First-principles data

| Formula | Space group | System | Theory | Remark | Result | lab value |
|---|---|---|---|---|---|---|
| Ta2O5 | Pmmn | +0.8% biaxial strain in the (100) plane | r2SCAN | - | largest normal-mode wavenumber at the simulation cell's Brillouin-zone center 986.6 cm^-1; energy relative to the unstrained structure 2.033 meV atom⁻¹; half-trace of the in-plane stress tensor (compression negative) 2.900 GPa | - |
| YBS3 | C2/m | - | PBEsol | - | V/N 18 A^3/atom | - |
| AuAg3 | I4/mmm | -2% biaxial strain in the (001) plane | MACE-MPA-0 (machine-learned potential) | - | lowest Γ-point phonon frequency excluding acoustic modes (imaginary reported as negative) 80.71 cm^-1 | - |
| AgAl3 | #129 | - | PBEsol | doubtful: the k-mesh, or the interpolation on it, may be too coarse | density of states within about 0.2 eV of the Fermi energy 0.312 states/eV per atom | - |
| LiBaBi | #129 | - | SevenNet-l3i5 (machine-learned potential) | without LO-TO splitting | highest-frequency Γ mode without LO–TO splitting 292 cm^-1 | - |
| BaRhPO6 | P312 | - | HSE06 | - | ρ_calc 5.105 g/cm3; avg. NN distance rNN 1.839 Å; lattice parameter along the a axis 4.903 Å; c lattice constant 5.738 Å; ⟨d⟩ from the P site to its 6 NNs 1.706 Å | - |
| MgZrMn4 | #216 | - | PBEsol | - | Voigt-Reuss-Hill Poisson ratio ν_VRH 0.338; polycrystalline longitudinal elastic wave velocity vl 6.424 km s⁻¹; polycrystalline shear wave velocity 3.182 km s⁻¹; elastic Debye temperature θD 450.1 K | - |
| La2Rh | #164 | - | HSE06 | - | second-order elastic constant C13 9.20 GPa; second-order elastic constant C33 22.60 GPa; second-order elastic constant C44 5.94 GPa; Voigt-Reuss-Hill Poisson ratio ν_VRH 0.282; polycrystalline longitudinal elastic wave velocity vl 2.458 km s⁻¹; polycrystalline shear wave velocity 1.355 km s⁻¹ | - |
| CoPt7 | #139 | - | HSE06 | - | net magnetic moment μ 0.6 Bohr magnetons per atom | - |
| Pb4SeS2Te | #47 | - | optB88-vdW | - | lowest Γ-point phonon frequency excluding acoustic modes (imaginary reported as negative) -63.71 cm^-1 | - |
| Sn5SiP6 | #8 | - | r2SCAN+D3(BJ) | - | heat of formation 0.0 eV atom⁻¹ | - |
| ScIr2Ga | #225 | under biaxial strain of +1% in the (110) plane | PBEsol | - | density of states within about 0.2 eV of the Fermi energy 0.114 states/eV per atom; energy relative to the unstrained structure 3.402 meV atom⁻¹; half-trace of the in-plane stress tensor (compression negative) 3.628 GPa | - |
| LaTiTaO6 | P-31c | +1% biaxial strain in the (0001) plane, other dimensions held | r2SCAN | - | lowest Γ-point phonon frequency excluding acoustic modes (imaginary reported as negative) -32.85 cm^-1; relative permittivity εr (electronic contribution, averaged over directions) 4.543; isotropically averaged refractive index n(λ → ∞) 2.131; birefringence n∥ − n⊥ relative to the optic axis -0.224 | - |
| Zr3Pt2 | P-3m1 | - | MS-B86bl | - | density of states within about 0.2 eV of the Fermi energy 1.068 states/eV per atom | - |
| Li3CoO4 | Cmmm | on the lattice of Li3IrO4 | OFR2 | - | largest local spin magnetic moment μ_spin 1.205 μB | - |
| MgZn5S2Se2Te2 | #1 | - | PET-MAD-S 1.6 (machine-learned potential) | - | V/N 24 A^3/atom | - |
| cinnabar CdTe | - | - | r2SCAN | - | V/N 31 A^3/atom | CdTe (F-43m): volume = 34.01 Å³/atom (diffraction) |
| CaMg5Ge2O2 | #44 | - | PBEsol | - | density of states within about 0.4 eV of the Fermi energy 0.107 states/eV per atom; largest normal-mode wavenumber at the simulation cell's Brillouin-zone center 449.9 cm^-1; formation energy referenced to the Imma phases of Ca3GeO and Mg3GeO 18.91 meV atom⁻¹ | - |
| RbNa2TeH | #123 | - | PBEsol | - | elastic Debye temperature θD 216.2 K | - |
| Ti2ZnN MAX phase | - | under biaxial strain of -1% in the (0001) plane | PBEsol | - | V/N 13 A^3/atom | - |
| SrLa2InN | P4/mmm | - | LDA (VWN) | - | density of states within about 0.2 eV of the Fermi energy 0.635 states/eV per atom | - |
| In5AlP4Sb2 | #156 | - | PBEsol | - | second-order elastic constant C44 22.88 GPa; Voigt-Reuss-Hill Poisson ratio ν_VRH 0.303; Vickers hardness HV from an empirical formula 3.941 GPa; polycrystalline longitudinal elastic wave velocity vl 4.344 km s⁻¹; polycrystalline shear wave velocity 2.308 km s⁻¹; elastic Debye temperature θD 254.8 K | - |
| HfCuAl | P4/nmm | - | HSE06 | - | bulk modulus K 117 GPa | - |
| Al2B2N2SbAs | Cm | - | r2SCAN | - | ρ_calc 4.653 g/cm3; avg. NN distance rNN 1.824 Å; lattice parameter along the a axis 12.56 Å; lattice constant b 3.326 Å; c lattice constant 5.765 Å; β (conventional cell) 117.2 degrees | - |